DFT results

perovskite GdScO3 (+3% uniaxial strain along [100]) was studied in GGA-PBE, where its mean atomic volume equals 12.9 A^3/atom. As measured, unstrained GdScO3 (Pnma) has a volume of 12.47 Å³/atom (diffraction).
Within PET-OMAD-S (machine-learned potential), CuSe (Cmcm) (+0.8% biaxial strain in the (001) plane) is found to have a mean atomic volume of 19.2 A^3/atom. As measured, unstrained CuSe (P63/mmc) has a volume of 19.31 Å³/atom (diffraction).
Within PET-OMAD-S (machine-learned potential), PtAgRh3 (R3m) is found to have a mean atomic volume of 14.4 A^3/atom.
Within PBE+D3(BJ), BiTaAs2Cl2 (P-6m2, #187) is found to have a mean atomic volume of 21.4 A^3/atom.
Within r²SCAN, zinc-blende Si0.5Ge0.5 is found to have a mean atomic volume of 21.4 A^3/atom.
CsKGe2Cl6 (P4/mmm, #123) (at 6 GPa) was studied in MACE-MPA-0 (machine-learned potential), where its mean atomic volume equals 25.4 A^3/atom.
Within GGA-PBEsol, ScYN2 (R-3m) is found to have a mean atomic volume of 12.7 A^3/atom.
Within PBE+D3, ordered Mg0.5Zn0.5Cl2 (Cmmm, #65) is found to have a mean atomic volume of 21.8 A^3/atom.
Within AM05, FePd (R-3m) (at 1.5 GPa) is found to have a mean atomic volume of 13.1 A^3/atom.
GaAlBi2 (Pmc21) was studied in r²SCAN, where its mean atomic volume equals 32.1 A^3/atom.
Within GFN1-xTB (tight binding), In2AlP2As (P3m1) is found to have a mean atomic volume of 24.8 A^3/atom.
Within GGA-PBE, Sn2GePb5 (Pmm2, #25) (+2% biaxial strain in the (001) plane) is found to have a mean atomic volume of 40.2 A^3/atom.